Calculated properties

Task: estimate the PBE+D3(BJ) result for hexagonal MoS2Se2W in #187 (uniaxial strain ε = +2% along [1-100]).
Answer: volume 18.8 Å^3/atom

Q: What does PET-OMat-S (machine-learned potential) give for GaSb in P4/mmm?
A: The volume is 26.3 Å^3/atom.

Task: estimate the DFT-PBEsol result for monoclinic Ge2Sb2Te5 in #8.
Answer: volume 29.7 Å^3/atom

Q: What does PET-OMat-S+D3(BJ) (machine-learned potential) give for NaGe3P3 in Pmc21?
A: The volume is 21.8 Å^3/atom.
Experimentally, it has a volume of 22.51 Å³/atom (93 K, diffraction).